Relaxed structures from a DFT study of Al on La's site in La2O3 (P-3m1)

They can include metastable forms and reference structures, such as a clean host or a free molecule. Learned potentials proposed many of the starting structures, and made any amorphous part.

A periodic cell (AlLa23O36), relaxed in r2SCAN with forces of up to 0.15 eV/Å left:
60
Lattice="7.8705 0 -6.1266 -3.9353 6.8161 -6.1266 3.9353 6.8161 6.1266" pbc="T T T"
O 5.925 5.781 -8.394
O 1.897 5.8 -8.31
O 3.935 9.085 -8.09
La 3.927 4.564 -7.634
La 5.895 7.906 -7.501
La 1.932 7.982 -7.503
O 5.672 3.64 -6.275
O 7.832 6.635 -6.064
O 3.94 6.766 -6.125
O -0.138 6.938 -6.068
O 5.944 10.251 -6.127
La 4.056 2.292 -4.648
La 5.961 5.558 -4.606
La 1.956 5.658 -4.594
La -2.045 5.774 -4.648
La -0.132 9.098 -4.607
La 3.937 9.086 -4.606
La 7.894 9.088 -4.596
La 5.98 12.603 -4.607
O 6.331 1.401 -4.019
O 7.889 4.04 -4.017
O -0.061 4.551 -4.016
O 5.903 7.921 -4.006
O 1.945 7.968 -4.008
O -2.411 8.182 -4.019
O 3.961 11.371 -4.008
O 3.933 4.545 -3.934
O 7.873 11.356 -3.936
Al 7.873 2.27 -3.778
O 4.011 2.204 -2.269
O 9.744 5.651 -2.267
O 0 2.274 -2.19
O 1.921 5.689 -2.203
O 6.047 5.681 -2.18
O -0.068 8.964 -2.181
O 7.889 9.047 -2.205
O 3.937 9.086 -2.197
O 2.001 12.533 -2.205
La 1.983 1.192 -1.518
La -0.056 4.531 -1.517
La 3.958 4.545 -1.507
La 1.969 7.936 -1.543
La 9.88 7.912 -1.518
La 5.919 7.961 -1.543
La -0.01 11.343 -1.506
La 3.924 11.367 -1.545
La 7.917 4.557 -1.376
O -0.08 13.317 -0.15
O 2.288 3.499 -0.148
O 3.976 6.797 -0.063
O 1.934 10.203 -0.063
O 5.906 10.266 -0.065
O 5.857 3.425 -0.002
O 8.05 6.873 0.062
La 1.925 5.564 1.479
La 5.89 5.699 1.531
La 3.94 9.089 1.474
O 1.993 7.897 2.109
O 5.941 8 2.111
O 3.938 4.544 2.192

A periodic cell (AlLa23O36, charge +2), relaxed in r2SCAN with forces of up to 0.16 eV/Å left:
60
Lattice="7.8705 0 -6.1266 -3.9353 6.8161 -6.1266 3.9353 6.8161 6.1266" pbc="T T T"
O 3.74 8.929 -8.475
O 5.888 5.749 -8.377
O 1.868 5.86 -8.404
La 3.87 4.603 -7.695
La 5.821 7.891 -7.54
La 1.917 7.94 -7.309
O 5.549 3.641 -6.246
O 3.938 6.844 -6.155
O 2.024 3.507 -6.059
O 7.771 6.71 -6.07
O -0.043 6.888 -6.052
O 2.039 10.2 -6.14
O 5.708 10.236 -6.1
O 7.755 0.147 -6.001
O 7.035 1.143 -5.109
La 3.874 2.392 -4.75
La 5.935 5.571 -4.64
La -1.983 5.715 -4.605
La 7.839 9.05 -4.605
La 5.784 12.454 -4.63
La 1.942 5.652 -4.499
La -0.063 9.109 -4.539
La 3.916 9.096 -4.495
O 8.005 4.012 -4.222
Al 8.13 2.249 -4.063
O 7.81 11.38 -4.062
O -2.176 8.146 -4.003
O -0.06 4.553 -3.923
O 3.927 4.6 -3.89
O 5.867 7.904 -3.949
O 1.937 7.958 -3.896
O 3.86 11.376 -3.858
O 4.153 2.16 -2.392
O 6.078 5.643 -2.219
O 9.772 5.66 -2.165
O 7.82 9.086 -2.209
O -0.038 2.283 -2.143
O 1.915 5.669 -2.084
O -0.08 9.057 -2.053
O 3.936 9.095 -2.054
O 1.873 12.592 -2.029
La 2.05 1.294 -1.525
La 7.869 4.408 -1.504
La 3.998 4.521 -1.504
La 1.946 7.93 -1.453
La 5.9 7.904 -1.534
La 9.793 8 -1.496
La -0.034 11.312 -1.475
La 3.873 11.415 -1.457
La -0.07 4.531 -1.444
O 2.399 3.351 -0.16
O 3.983 6.711 0.021
O 1.948 10.274 0.006
O 7.967 6.895 0.16
La 1.992 5.612 1.507
La 3.892 9.111 1.521
La 5.866 5.756 1.584
O 1.941 7.906 2.115
O 5.885 8.037 2.154
O 3.947 4.543 2.278

A periodic cell (AlLa23O36, charge -1, atomic moments summing to 0.5 μB), relaxed in r2SCAN:
60
Lattice="7.8705 0 -6.1266 -3.9353 6.8161 -6.1266 3.9353 6.8161 6.1266" pbc="T T T"
O 5.919 5.788 -8.38
O 1.903 5.796 -8.341
O 3.931 9.107 -8.097
La 3.934 4.588 -7.623
La 5.899 7.924 -7.488
La 1.938 7.979 -7.516
O 5.686 3.662 -6.264
O 1.962 3.493 -6.166
O 3.896 6.809 -6.152
O 7.824 6.69 -6.118
O -0.122 6.928 -6.075
O 1.888 10.193 -6.094
O 5.943 10.248 -6.11
La 4.071 2.308 -4.657
La 6.006 5.582 -4.552
La 1.957 5.663 -4.584
La -2.042 5.768 -4.637
La 7.882 9.03 -4.561
La -0.128 9.101 -4.607
La 3.906 9.109 -4.627
La 5.996 12.572 -4.635
O 6.331 1.382 -4.031
O 7.895 4.012 -4.032
O -0.057 4.559 -3.99
O 5.837 7.937 -4.006
O 1.937 7.961 -3.98
O -2.4 8.164 -4.001
O 3.955 11.388 -4.023
O 3.928 4.543 -3.939
O 7.883 11.344 -3.94
Al 7.877 2.246 -3.783
O 4.007 2.196 -2.284
O 0.001 2.265 -2.187
O 9.873 5.607 -2.22
O 1.911 5.682 -2.185
O -0.064 8.973 -2.182
O 3.943 9.099 -2.202
O 7.877 9.113 -2.174
O 2.01 12.527 -2.229
O 5.921 5.627 -2.109
La 5.933 7.929 -1.571
La 9.849 7.894 -1.56
La 3.937 11.368 -1.558
La 1.976 1.183 -1.52
La -0.069 4.521 -1.497
La 3.911 4.521 -1.494
La 7.923 4.62 -1.455
La 1.977 7.936 -1.527
La 0.035 11.323 -1.501
O 2.249 3.428 -0.166
O 3.96 6.832 -0.055
O 1.975 10.199 -0.073
O -0.019 13.301 -0.12
O 8.05 6.862 0.012
La 1.881 5.604 1.527
La 5.877 5.697 1.504
La 3.959 9.103 1.462
O 2.044 7.928 2.116
O 5.957 7.999 2.091
O 3.94 4.541 2.167

A periodic cell (AlLa23O36, charge +1, atomic moments summing to 0.9 μB), relaxed in r2SCAN with forces of up to 0.13 eV/Å left:
60
Lattice="7.8705 0 -6.1266 -3.9353 6.8161 -6.1266 3.9353 6.8161 6.1266" pbc="T T T"
O 5.915 5.789 -8.402
O 1.876 5.868 -8.334
O 3.776 8.995 -8.323
La 3.893 4.593 -7.66
La 5.803 7.928 -7.542
La 1.93 7.962 -7.28
O 5.632 3.749 -6.294
O 7.765 13.406 -6.222
O 2.045 3.485 -6.105
O 3.962 6.842 -6.124
O -0.112 6.914 -6.065
O 5.767 10.225 -6.135
O 7.83 6.692 -6.043
O 6.563 1.334 -4.724
La 4.028 2.338 -4.715
La 5.959 5.596 -4.633
La -2.016 5.727 -4.621
La -0.143 9.094 -4.559
La 7.883 9.061 -4.581
La 5.858 12.534 -4.593
La 1.96 5.627 -4.518
La 3.936 9.103 -4.51
O 7.956 4.037 -4.139
O -2.338 8.161 -4.053
Al 7.925 2.249 -3.983
O -0.058 4.54 -3.961
O 1.925 7.958 -3.963
O 7.819 11.362 -3.981
O 3.94 4.559 -3.909
O 5.898 7.943 -3.943
O 3.915 11.372 -3.875
O 4.163 2.165 -2.357
O 6.053 5.67 -2.216
O 9.767 5.668 -2.225
O 7.889 9.058 -2.166
O -0.005 2.267 -2.144
O 1.926 5.678 -2.128
O -0.092 9.027 -2.106
O 3.924 9.089 -2.083
O 1.931 12.557 -2.125
La 2.063 1.257 -1.54
La -0.081 4.533 -1.466
La 4.003 4.532 -1.505
La 7.887 4.485 -1.456
La 1.944 7.931 -1.488
La 5.924 7.926 -1.511
La 9.855 7.95 -1.458
La -0.026 11.321 -1.501
La 3.886 11.399 -1.473
O 2.397 3.371 -0.186
O 5.936 3.438 0.007
O 3.995 6.752 0.002
O 1.911 10.261 -0.021
O 7.93 6.806 0.087
La 1.962 5.607 1.498
La 3.936 9.085 1.512
La 5.89 5.721 1.558
O 1.985 7.913 2.118
O 5.952 8.038 2.134
O 3.935 4.528 2.242

A periodic cell (AlLa23O36, charge +3, atomic moments summing to 0.9 μB), relaxed in r2SCAN with forces of up to 0.16 eV/Å left:
60
Lattice="7.8705 0 -6.1266 -3.9353 6.8161 -6.1266 3.9353 6.8161 6.1266" pbc="T T T"
O 3.746 8.927 -8.476
O 5.889 5.745 -8.372
O 1.883 5.843 -8.384
La 3.864 4.603 -7.693
La 5.824 7.891 -7.548
La 1.919 7.938 -7.306
O 5.57 3.626 -6.24
O 3.944 6.833 -6.156
O 2.038 3.489 -6.056
O 7.786 6.703 -6.069
O -0.035 6.885 -6.051
O 2.031 10.206 -6.143
O 5.719 10.256 -6.093
O 7.73 0.144 -5.983
O 7.017 1.159 -5.121
La 3.855 2.356 -4.731
La 5.952 5.615 -4.634
La -1.986 5.714 -4.605
La 7.85 9.062 -4.6
La 5.779 12.454 -4.626
La 1.944 5.659 -4.519
La -0.038 9.096 -4.529
La 3.926 9.106 -4.493
O 7.985 4.007 -4.243
Al 8.12 2.248 -4.067
O -2.178 8.159 -4.038
O 7.809 11.387 -4.025
O -0.055 4.557 -3.935
O 3.944 4.592 -3.908
O 5.875 7.91 -3.943
O 1.951 7.96 -3.902
O 3.855 11.38 -3.85
O 4.132 2.165 -2.376
O 6.062 5.64 -2.215
O 9.76 5.654 -2.171
O 7.831 9.096 -2.199
O -0.033 2.286 -2.131
O 1.931 5.667 -2.117
O -0.077 9.044 -2.063
O 3.94 9.099 -2.049
O 1.865 12.591 -2.021
La 2.036 1.27 -1.524
La 7.868 4.404 -1.502
La -0.047 4.547 -1.468
La 4.004 4.529 -1.526
La 1.955 7.929 -1.455
La 5.904 7.915 -1.522
La 9.792 7.98 -1.507
La -0.044 11.303 -1.48
La 3.865 11.414 -1.454
O 2.381 3.412 -0.166
O 3.979 6.697 0.008
O 1.931 10.269 0.018
O 7.959 6.905 0.165
La 1.989 5.618 1.506
La 3.888 9.115 1.529
La 5.854 5.741 1.58
O 1.945 7.907 2.122
O 5.877 8.026 2.168
O 3.939 4.529 2.275

A periodic cell (AlLa23O36, charge -2), relaxed in r2SCAN with forces of up to 0.17 eV/Å left:
60
Lattice="7.8705 0 -6.1266 -3.9353 6.8161 -6.1266 3.9353 6.8161 6.1266" pbc="T T T"
O 1.888 5.776 -8.358
O 5.947 5.735 -8.342
La 3.899 4.541 -7.635
La 5.89 7.916 -7.624
La 1.943 7.982 -7.628
O 3.936 9.088 -7.386
O 5.511 3.625 -6.191
O 3.922 6.556 -6.058
O 7.831 6.639 -6.053
O -0.135 6.937 -6.055
O 6.133 10.346 -6.059
Al 7.872 2.272 -4.681
La 5.884 5.573 -4.657
La 3.934 9.085 -4.74
La -0.082 9.158 -4.658
La 6.006 12.53 -4.658
La 4.05 2.268 -4.618
La 1.948 5.665 -4.62
La -2.02 5.78 -4.616
La 7.892 9.078 -4.621
O 3.954 11.337 -4.051
O 7.891 4.048 -3.95
O -0.058 4.547 -4.048
O 5.874 7.944 -4.047
O 1.974 7.981 -4.045
O 6.326 1.398 -3.945
O 3.891 4.519 -3.9
O -2.405 8.184 -3.945
O 7.919 11.332 -3.898
O 0.002 2.272 -2.387
O 3.959 2.207 -2.219
O 1.879 5.697 -2.208
O 6.03 5.7 -2.229
O 9.772 5.691 -2.22
O -0.046 8.968 -2.229
O 7.9 9.004 -2.211
O 3.935 9.086 -2.229
O 2.026 12.566 -2.214
La 1.979 7.939 -1.576
La 5.908 7.969 -1.577
La 3.918 11.355 -1.579
La 1.899 1.204 -1.466
La -0.024 4.45 -1.463
La 7.911 4.55 -1.501
La 3.951 4.578 -1.509
La 9.93 7.978 -1.463
La 0.023 11.33 -1.509
O 2.348 3.643 -0.07
O 3.998 6.826 -0.127
O 1.948 10.167 -0.131
O 5.861 10.271 -0.128
O 0.009 13.183 -0.065
O 5.679 3.54 0.066
O 8.051 6.874 0.072
La 3.936 9.089 1.413
La 1.91 5.586 1.508
La 5.901 5.704 1.504
O 1.994 7.902 2.073
O 5.936 8 2.073
O 3.936 4.595 2.227

A periodic cell (AlLa47O72), relaxed in r2SCAN:
120
Lattice="-11.8058 -6.8161 0 0 -13.6322 0 -7.8705 0 12.2532" pbc="T T T"
O -11.813 -13.816 0.095
O -3.776 -13.551 0.094
O -8.024 -6.72 0.094
La -9.871 -14.88 1.506
La -5.89 -14.763 1.515
La -11.807 -11.377 1.514
La -7.871 -11.361 1.499
La -3.824 -11.335 1.505
La -1.938 -8.064 1.5
La -9.917 -7.87 1.506
La -5.916 -7.945 1.514
La -7.982 -4.517 1.501
La -3.936 -4.545 1.498
La -1.887 -1.057 1.5
O -11.801 -16.395 2.129
O -9.837 -12.545 2.142
O -5.863 -12.473 2.141
O -1.547 -12.25 2.13
O -7.912 -9.066 2.142
O -5.941 -5.659 2.143
O -1.969 -5.725 2.143
O -10.265 -5.441 2.13
O -3.896 -2.252 2.143
O -7.851 -15.893 2.215
O -11.804 -9.113 2.215
O -3.957 -9.08 2.215
Al -11.806 -18.178 2.358
O -13.71 -14.81 3.926
O -9.899 -14.809 3.931
O -7.872 -11.361 3.928
O -3.872 -11.395 3.929
O -13.771 -7.878 3.927
O -9.842 -7.881 3.931
O -7.938 -4.581 3.927
O -3.936 -4.545 3.926
O -5.886 -14.757 3.951
O -11.805 -11.382 3.95
O -5.922 -7.944 3.95
O -11.806 -18.177 4.173
La -7.866 -15.908 4.626
La -13.782 -12.517 4.581
La -9.832 -12.518 4.585
La -5.89 -12.481 4.584
La -11.81 -9.092 4.627
La -7.892 -9.084 4.585
La -3.936 -9.084 4.626
La -5.917 -5.665 4.582
La -3.915 -2.269 4.583
La -13.792 -19.323 4.737
La -11.806 -15.885 4.739
La -9.822 -5.692 4.739
O -15.726 -20.434 6.127
O -13.803 -17.019 6.145
O -11.802 -13.654 6.127
O -7.888 -13.647 6.086
O -13.779 -10.199 6.07
O -9.842 -10.204 6.086
O -5.884 -10.233 6.086
O -11.812 -6.854 6.146
O -7.891 -6.811 6.128
O -3.908 -6.826 6.07
O -9.804 -3.396 6.146
O -5.925 -3.429 6.07
La -15.743 -11.361 7.607
La -11.797 -11.377 7.637
La -7.872 -11.361 7.638
La -5.921 -7.955 7.637
La -5.897 -1.119 7.637
La -15.757 -18.166 7.661
La -13.774 -14.757 7.665
La -9.821 -14.763 7.661
La -13.785 -7.958 7.663
La -9.841 -7.973 7.662
La -7.862 -4.554 7.666
La -11.807 -4.546 7.666
O -15.744 -15.882 8.286
O -11.803 -15.916 8.282
O -13.787 -12.478 8.276
O -9.821 -12.484 8.294
O -5.926 -12.487 8.295
O -15.753 -9.108 8.275
O -11.825 -9.103 8.286
O -7.868 -9.114 8.294
O -13.767 -5.673 8.282
O -9.851 -5.679 8.283
O -5.88 -5.681 8.277
O -7.85 -2.285 8.287
O -15.741 -18.202 10.056
O -17.743 -14.751 10.053
O -9.861 -14.759 10.056
O -13.702 -14.723 10.105
O -15.742 -11.361 10.079
O -11.807 -11.399 10.052
O -7.872 -11.362 10.13
O -17.678 -7.934 10.052
O -13.85 -7.913 10.104
O -9.818 -7.94 10.056
O -7.868 -4.632 10.106
O -11.807 -4.545 10.099
La -15.735 -15.891 10.747
La -17.681 -12.522 10.747
La -13.768 -12.461 10.747
La -15.777 -9.101 10.746
La -11.822 -9.091 10.746
La -7.862 -2.286 10.747
La -17.727 -19.3 10.791
La -11.777 -15.905 10.756
La -9.821 -12.489 10.79
La -7.874 -9.111 10.791
La -13.79 -5.655 10.755
La -9.855 -5.708 10.757
O -17.42 -16.882 12.148
O -10.12 -10.056 12.147
O -7.878 -0.33 12.147
O -13.781 -17.025 12.248
O -15.734 -13.643 12.242
O -17.721 -10.228 12.242
O -13.77 -10.213 12.241
O -11.817 -6.832 12.249
O -9.821 -3.412 12.248

A periodic cell (AlLa47O72, charge +2), relaxed in r2SCAN with forces of up to 0.12 eV/Å left:
120
Lattice="-11.8058 -6.8161 0 0 -13.6322 0 -7.8705 0 12.2532" pbc="T T T"
O -5.883 -17.024 0.001
O -11.765 -13.751 0.042
O -9.839 -10.197 0.025
O -5.844 -10.253 0.094
O -7.915 -6.752 0.082
O -1.913 -3.326 0.072
O -11.854 -20.301 0.161
O -3.785 -13.521 0.179
O -0.777 -12.476 1.018
La -4.001 -11.272 1.43
La -9.816 -14.839 1.485
La -5.878 -14.738 1.52
La -11.784 -11.363 1.535
La -7.886 -11.366 1.529
La -1.923 -8.084 1.466
La -9.801 -7.904 1.539
La -5.895 -7.941 1.53
La -3.9 -4.57 1.515
La -7.838 -4.49 1.496
La -1.976 -1.196 1.483
O -11.694 -16.406 1.932
Al -11.507 -18.168 2.063
O -1.938 -5.742 2.133
O -9.99 -5.442 2.078
O -7.826 -15.87 2.203
O -9.841 -12.533 2.178
O -5.907 -12.467 2.177
O -11.777 -9.06 2.169
O -7.881 -9.074 2.173
O -3.946 -9.05 2.226
O -5.875 -5.67 2.17
O -3.912 -2.282 2.163
O -11.969 -18.333 3.774
O -3.745 -11.451 3.837
O -13.772 -7.784 3.85
O -13.654 -14.844 3.874
O -9.895 -14.826 3.917
O -9.809 -7.891 3.906
O -7.876 -4.552 3.949
O -5.881 -14.746 3.955
O -7.867 -11.37 3.981
O -11.807 -11.338 3.977
O -5.898 -7.955 3.982
O -3.893 -4.544 3.955
La -11.791 -15.999 4.643
La -7.848 -15.896 4.615
La -13.759 -12.558 4.573
La -9.841 -12.526 4.605
La -5.835 -12.464 4.59
La -7.865 -9.093 4.618
La -3.895 -9.108 4.601
La -11.803 -9.038 4.605
La -5.885 -5.675 4.603
La -3.907 -2.252 4.604
La -9.831 -5.673 4.666
La -13.766 -19.332 4.948
O -15.653 -13.677 6.04
O -15.738 -20.432 6.143
O -13.663 -17.04 6.103
O -11.785 -13.687 6.139
O -5.783 -10.272 6.062
O -9.844 -10.161 6.109
O -13.805 -10.073 6.118
O -11.746 -6.783 6.084
O -7.91 -6.78 6.12
O -9.941 -3.509 6.052
O -5.895 -3.385 6.105
O -7.884 -13.671 6.159
La -13.715 -14.729 7.643
La -7.866 -11.356 7.649
La -15.746 -11.306 7.616
La -11.795 -11.321 7.617
La -5.852 -7.948 7.618
La -7.838 -4.578 7.643
La -15.742 -18.157 7.683
La -9.827 -14.7 7.694
La -13.81 -7.98 7.711
La -9.799 -7.965 7.652
La -11.741 -4.523 7.718
La -5.949 -1.096 7.675
O -13.728 -5.676 8.246
O -15.681 -15.879 8.272
O -5.897 -12.463 8.336
O -13.79 -12.445 8.25
O -9.835 -12.445 8.299
O -11.808 -9.055 8.285
O -7.804 -9.1 8.261
O -9.803 -5.686 8.338
O -5.863 -5.674 8.26
O -7.892 -2.308 8.317
O -11.752 -15.89 8.355
O -15.817 -9.052 8.354
O -17.685 -14.74 10.031
O -11.831 -11.357 10.038
O -15.678 -18.185 10.053
O -13.671 -14.688 10.111
O -15.741 -11.312 10.092
O -7.859 -11.329 10.124
O -9.768 -7.964 10.073
O -13.848 -7.929 10.128
O -7.849 -4.582 10.117
O -11.757 -4.533 10.148
O -9.799 -14.695 10.173
O -17.802 -7.874 10.216
La -15.684 -15.873 10.735
La -17.663 -12.516 10.743
La -13.786 -12.434 10.707
La -11.799 -9.053 10.731
La -7.89 -2.352 10.736
La -17.659 -19.181 10.808
La -11.771 -15.886 10.767
La -9.849 -12.371 10.822
La -7.795 -9.082 10.777
La -15.819 -9.042 10.784
La -13.742 -5.662 10.755
La -9.816 -5.748 10.773
O -17.401 -16.918 12.081
O -15.751 -13.619 12.243
O -10.201 -10.094 12.194
O -11.776 -6.837 12.236

A periodic cell (AlLa47O72, charge -2), relaxed in r2SCAN:
120
Lattice="-11.8058 -6.8161 0 0 -13.6322 0 -7.8705 0 12.2532" pbc="T T T"
O -5.916 -17.02 0.035
O -9.433 -16.802 0.001
O -2.382 -9.997 0.001
O -11.798 -7.292 0.003
O -3.95 -6.841 0.033
O -1.943 -3.411 0.032
O -11.829 -13.809 0.143
O -3.774 -13.566 0.143
O -8.009 -6.712 0.142
Al -11.806 -18.18 1.486
La -9.87 -14.894 1.538
La -5.862 -14.755 1.539
La -11.813 -11.408 1.539
La -7.87 -11.363 1.523
La -3.813 -11.33 1.538
La -1.977 -8.057 1.519
La -9.929 -7.866 1.538
La -5.938 -7.928 1.539
La -7.953 -4.488 1.518
La -3.936 -4.547 1.51
La -1.875 -1.096 1.519
O -11.807 -16.407 2.191
O -9.822 -12.547 2.171
O -5.87 -12.461 2.171
O -1.534 -12.251 2.194
O -7.92 -9.082 2.171
O -5.926 -5.654 2.167
O -1.983 -5.718 2.168
O -10.271 -5.433 2.191
O -3.898 -2.269 2.168
O -7.817 -15.853 2.256
O -11.786 -9.166 2.257
O -4.01 -9.072 2.257
O -13.741 -14.808 3.925
O -9.893 -14.812 3.949
O -13.759 -7.908 3.925
O -9.849 -7.887 3.949
O -7.919 -4.558 3.924
O -3.936 -4.547 3.943
O -5.845 -14.736 3.973
O -11.806 -11.433 3.973
O -7.871 -11.363 3.979
O -3.873 -11.39 3.95
O -5.963 -7.921 3.974
La -13.791 -12.531 4.612
La -9.838 -12.535 4.612
La -5.873 -12.479 4.612
La -7.904 -9.072 4.611
La -5.921 -5.653 4.611
La -3.902 -2.274 4.611
La -13.76 -19.33 4.66
La -11.826 -15.912 4.658
La -7.844 -15.891 4.663
La -11.806 -9.125 4.663
La -3.965 -9.075 4.663
La -9.832 -5.663 4.658
O -11.806 -18.179 4.959
O -11.828 -13.678 6.133
O -7.87 -13.678 6.094
O -13.796 -10.214 6.085
O -9.875 -10.206 6.091
O -5.868 -10.206 6.094
O -15.692 -6.817 6.132
O -7.899 -6.777 6.132
O -3.915 -6.806 6.085
O -5.904 -3.437 6.085
O -13.993 -16.874 6.236
O -11.842 -7.095 6.237
O -9.58 -3.305 6.236
La -15.742 -11.364 7.637
La -7.87 -11.363 7.603
La -11.807 -4.547 7.577
La -15.749 -18.127 7.673
La -13.77 -14.783 7.664
La -9.789 -14.789 7.673
La -11.784 -11.409 7.681
La -9.879 -7.987 7.673
La -5.954 -7.951 7.683
La -13.766 -7.948 7.664
La -7.883 -4.544 7.665
La -5.875 -1.097 7.68
O -11.78 -15.947 8.283
O -13.785 -12.48 8.309
O -9.823 -12.505 8.263
O -5.904 -12.481 8.262
O -15.753 -9.111 8.309
O -7.886 -9.101 8.263
O -9.886 -5.684 8.283
O -5.881 -5.683 8.31
O -13.751 -5.642 8.282
O -15.776 -15.841 8.352
O -11.844 -9.153 8.351
O -7.797 -2.278 8.352
O -7.87 -11.362 9.932
O -15.761 -18.186 10.094
O -17.787 -14.77 10.111
O -13.673 -14.731 10.124
O -9.837 -14.749 10.095
O -15.742 -11.363 10.094
O -11.771 -11.429 10.11
O -9.822 -7.967 10.095
O -17.669 -7.89 10.11
O -13.861 -7.888 10.123
O -7.887 -4.656 10.124
O -11.808 -4.547 10.147
La -15.722 -15.862 10.77
La -11.749 -15.91 10.758
La -17.688 -12.528 10.768
La -13.76 -12.465 10.766
La -15.779 -9.096 10.766
La -11.855 -9.095 10.769
La -9.87 -5.73 10.758
La -13.802 -5.632 10.757
La -7.844 -2.314 10.77
La -17.787 -19.249 10.863
La -9.742 -12.463 10.862
La -7.89 -9.192 10.864
O -15.702 -13.615 12.235
O -17.709 -10.271 12.235
O -13.812 -10.204 12.234

A periodic cell (AlLa47O72, charge -1, atomic moments summing to 0.5 μB), relaxed in r2SCAN:
120
Lattice="-11.8058 -6.8161 0 0 -13.6322 0 -7.8705 0 12.2532" pbc="T T T"
O -5.917 -17.032 0.003
O -11.816 -13.779 0.043
O -3.773 -13.563 0.076
O -8.023 -6.73 0.097
La -5.897 -14.77 1.513
La -11.808 -11.445 1.543
La -7.847 -11.362 1.495
La -3.813 -11.339 1.506
La -9.919 -7.887 1.503
La -5.914 -7.95 1.511
La -7.988 -4.524 1.501
La -3.958 -4.541 1.496
La -1.884 -1.078 1.497
La -9.92 -14.866 1.558
La -1.888 -8.053 1.553
O -11.802 -16.441 2.111
O -9.778 -12.534 2.127
O -5.85 -12.483 2.145
O -1.55 -12.274 2.14
O -7.913 -9.071 2.143
O -5.948 -5.667 2.149
O -2.03 -5.716 2.129
O -10.265 -5.466 2.143
O -3.898 -2.252 2.147
O -7.85 -15.907 2.199
O -11.802 -9.13 2.2
O -3.963 -9.093 2.197
Al -11.808 -18.211 2.365
O -7.873 -11.374 3.938
O -3.875 -11.414 3.932
O -5.94 -7.955 3.948
O -13.772 -7.882 3.927
O -9.842 -7.885 3.929
O -7.935 -4.603 3.928
O -3.931 -4.555 3.938
O -13.827 -14.859 3.984
O -9.784 -14.856 3.987
O -5.874 -14.768 3.952
O -11.807 -11.334 3.966
O -11.809 -18.167 4.178
La -7.831 -15.941 4.634
La -13.75 -12.552 4.555
La -9.865 -12.551 4.556
La -5.898 -12.498 4.591
La -11.81 -9.084 4.624
La -7.906 -9.101 4.588
La -3.978 -9.113 4.633
La -5.908 -5.683 4.588
La -3.904 -2.284 4.588
La -13.791 -19.324 4.746
La -11.806 -15.826 4.671
La -9.825 -5.693 4.743
O -11.802 -13.667 6.102
O -7.848 -13.646 6.121
O -5.905 -10.251 6.093
O -13.778 -10.188 6.09
O -9.842 -10.195 6.101
O -11.812 -6.852 6.14
O -15.723 -6.809 6.136
O -7.897 -6.822 6.138
O -3.953 -6.829 6.101
O -5.905 -3.451 6.074
O -13.824 -17.049 6.183
O -9.786 -3.427 6.176
La -13.784 -14.778 7.649
La -9.809 -14.776 7.641
La -15.745 -11.377 7.599
La -11.799 -11.374 7.63
La -7.871 -11.371 7.631
La -11.805 -4.536 7.649
La -5.896 -1.119 7.646
La -15.748 -18.173 7.67
La -13.786 -7.971 7.67
La -9.839 -7.981 7.67
La -5.925 -7.957 7.651
La -7.871 -4.564 7.673
O -15.753 -15.89 8.297
O -11.799 -15.91 8.274
O -13.782 -12.495 8.261
O -9.828 -12.493 8.28
O -5.92 -12.489 8.307
O -15.756 -9.118 8.277
O -11.824 -9.106 8.296
O -7.871 -9.121 8.308
O -13.759 -5.687 8.285
O -9.856 -5.691 8.291
O -5.889 -5.688 8.292
O -7.842 -2.293 8.289
O -9.851 -14.764 10.041
O -11.809 -11.402 10.045
O -15.733 -18.207 10.06
O -17.742 -14.759 10.065
O -13.706 -14.741 10.092
O -15.739 -11.372 10.068
O -7.877 -11.373 10.122
O -17.678 -7.938 10.057
O -13.852 -7.928 10.104
O -9.824 -7.949 10.064
O -7.875 -4.629 10.103
O -11.807 -4.538 10.086
La -11.769 -15.905 10.743
La -13.773 -12.478 10.734
La -15.781 -9.115 10.742
La -17.725 -19.295 10.796
La -15.744 -15.897 10.763
La -17.688 -12.526 10.759
La -9.825 -12.495 10.78
La -11.817 -9.095 10.763
La -7.878 -9.121 10.807
La -13.776 -5.666 10.753
La -9.857 -5.714 10.765
La -7.861 -2.297 10.753
O -17.441 -16.924 12.128
O -10.107 -10.08 12.138
O -15.697 -13.63 12.217
O -17.706 -10.236 12.221
O -13.771 -10.221 12.239
O -11.857 -6.81 12.216
O -9.834 -3.407 12.238
O -7.877 -0.336 12.151
